Computed values

According to WC, ordered Mg0.625Cd0.375S [No. 81] (ε_[100] = +1%, uniaxial) has a total energy per atom referenced to zero strain of 0.205 meV per atom and a uniaxial stress (tension positive) of 0.280 GPa. At the DFT (r2SCAN) level, ZnCd4S3Se2 [No. 160] (biaxial ε∥ = +1.6%, (0001) plane) shows a conduction-band effective mass of 0.13 m0. According to DFT (PBEsol), ordered PdGe0.5Si0.5 [No. 4] has a unit cell dimension a of 4.952 Å, a unit-cell edge length b of 4.706 Å, a lattice constant c of 5.153 Å, a density of 8.726 g/cm3, a mean NN distance of 2.480 Å and a lattice parameter β (conventional cell) of 96.39 °. At the DFT (LDA) level, a 2D form of Ga3P2N shows a conduction-band effective mass of 0.14 m0. At the DFT (PBE) level, ordered CdS0.75Se0.25 [No. 160] (biaxial ε∥ = -1%, (0001) plane) shows a conduction-band effective mass of 0.10 m0. At the TPSS level, Zr2Si3C3Sn2 [No. 160] (at the lattice parameters of Pb2Si3C3Sn2) shows a D(E) averaged from about 0.2 eV below to about 0.2 eV above EF of 0.562 states/eV per atom. At the DFT (LDA) level, ordered Sn0.625Si0.375 [No. 215] shows a lowest q = 0 optical phonon frequency ν_opt (minus sign if imaginary) of 56.41 cm^-1. Measurements on Cs2NaYCl6 (Fm-3m) find a volume of 30.97 Å³/atom (diffraction). At the DFT (PBEsol) level, double perovskite cesium sodium yttrium chloride shows a V/N of 30 Å3/atom. At the DFT (LDA) level, ordered Hf0.5Ti0.5O2 [No. 65] shows a ΔE relative to Pc of 62.63 meV per atom. At the PBE+D3(BJ) level, SiPCl [No. 1] (ε_[001] = +0.8%, uniaxial) (remark: doubtful: it relaxed to a cell whose proportions differ from the given one's by over 8%) shows a direction-averaged hole mass mh (harmonic mean) of 0.361 m0, a total energy per atom referenced to zero strain of 0.445 meV per atom and a uniaxial stress (tension positive) of 0.727 GPa. In experiments on LaAlO3 (perovskite), the band gap is 5.6 eV (d-state bandgap). At the PBE0 level, LaAlO3 (lanthanum aluminate) [No. 140] shows a calculated Eg of 5.7 eV. At the Tersoff (force field) level, GeSi7 [R3] (+1.6% biaxial strain in the (0001) plane) shows a V/N of 19 Å3/atom. At the GFN1-xTB (tight binding) level, a 2D form of NbSSe (+0.75% equibiaxial in-plane strain) (remark: without LO-TO splitting) shows a highest phonon wavenumber at q = 0 (without LO–TO splitting) of 320 cm^-1. According to PBE+D3(BJ), Na5PH2 [No. 123] has a unit cell dimension a of 4.587 Å, a lattice constant c of 7.871 Å, a density of 1.484 g/cm3 and a mean NN distance of 2.415 Å. At the MACE-MPA-0 (machine-learned potential) level, MoIrGe2 [P21] (-2.4% biaxial strain in the (001) plane, other dimensions held) shows a total energy per atom referenced to zero strain of 20.60 meV per atom and an average of the two in-plane principal stresses (tension taken as positive) of -10.00 GPa. According to LAK, Sr2TiN2Br2 [I4/mmm] (+1.6% uniaxial strain along [001]) has a total energy per atom referenced to zero strain of 0.242 meV per atom and a uniaxial stress (tension positive) of 0.487 GPa. According to DFT (r2SCAN), antiperovskite GaMn3C [No. 221] (NSP calculation) has a D(E) averaged from about 0.4 eV below to about 0.4 eV above EF of 1.404 states/eV per atom. At the MACE-MPA-0 (machine-learned potential) level, WGe2 [I4/mmm] (+1.5% uniaxial strain along [001]) shows a V/N of 16 Å3/atom. As measured, Ru (P63/mmc) has a volume of 13.57 Å³/atom (diffraction). At the DFT (PBE) level, hcp ruthenium [No. 194] shows a V/N of 14 Å3/atom. According to DFT (r2SCAN), hexagonal Na3Sb [P63/mmc] (+1.5% biaxial strain in the (0001) plane) (remark: without LO-TO splitting) has a highest phonon wavenumber at q = 0 (without LO–TO splitting) of 203 cm^-1. At the PET-OMAD-S (machine-learned potential) level, AlSbO4 (aluminum antimonate) [No. 152] (biaxial ε∥ = +1.5%, (0001) plane) shows a V/N of 16 Å3/atom. Measurements on unstrained Fe0.5Ni0.5 (alloy, Fm-3m) find an ordered moment of 2.54 μB (single crystal, for Fe, 300 K, disordered, neutron scattering). At the TPSS level, FeNi [No. 187] (under +3% shear between [1-100] and [0001]) shows a D(E) averaged from about 0.2 eV below to about 0.2 eV above EF of 0.835 states/eV per atom, a Fermi velocity averaged over the Fermi surface of 3.391 10⁵ m/s, a spin polarization P close to the Fermi level of -55.44 % and a maximum local spin moment of 2.457 Bohr magnetons. According to DFT (LDA), CdI2-type nickel dioxide (remark: doubtful) has a static dielectric constant ε0 of 16. According to SevenNet-0 (machine-learned potential), PbSr3F8 [No. 221] has a longitudinal acoustic velocity (polycrystalline average) of 4.471 km/s, a S-wave velocity of the polycrystalline material of 2.372 km/s and a Debye temperature ΘD from the average sound velocity of 306.7 K. At the CHGNet 0.3.0 (machine-learned potential) level, PtPdZrHfSi2 [No. 26] (biaxial ε∥ = +1.6%, (010) plane) shows a total energy per atom referenced to zero strain of 2.132 meV per atom and an average of the two in-plane principal stresses (tension taken as positive) of 1.301 GPa. As measured, unstrained Co2SiO4 (Pnma) has a volume of 10.56 Å³/atom (diffraction). According to rigid-ion Morse (force field), γ-cobalt orthosilicate (ε_[001] = -1%, uniaxial) has a V/N of 10 Å3/atom. According to DFT (r2SCAN), Al3Ga3As2Sb4 [No. 8] has a calculated Eg of 0.8 eV. According to GW (G0W0 from PBE), AlInO3 [No. 155] (ε_[1-100] = +2.25%, uniaxial) has a calculated min. direct gap of 4.398 eV. According to DFT (PBEsol), IrSb3 [Im-3] (+1.6% uniaxial strain along [111], other dimensions held) (remark: doubtful: the gap is so narrow that the bands may be crossed or inverted) has a calculated min. direct gap of 0.096 eV. At the DFT (r2SCAN) level, CrPdAgF6 [No. 163] shows a maximum local spin moment of 2.920 Bohr magnetons. According to DFT (PBE), Al2GaInO6 [No. 146] (biaxial ε∥ = +0.8%, (0001) plane) has a unit cell dimension a of 5.110 Å, a lattice constant c of 13.43 Å, a density of 5.489 g/cm3, a mean NN distance of 1.935 Å, a shortest center-to-vertex distance in the O coordination polyhedron of 1.896 Å and a longest O–neighbour distance in the first coordination sphere of 2.104 Å. As measured, SnTe (cubic, Fm-3m) has a density of 6.45 g/cm³. At the DFT (r2SCAN) level, SnTe (tin telluride) [No. 194] (relaxed from the NiAs structure type) shows a density of 6.203 g/cm3, a mean NN distance of 3.213 Å, a unit cell dimension a of 4.399 Å, a lattice constant c of 7.869 Å and a minimum pair distance r_min around Sn sites of 3.213 Å.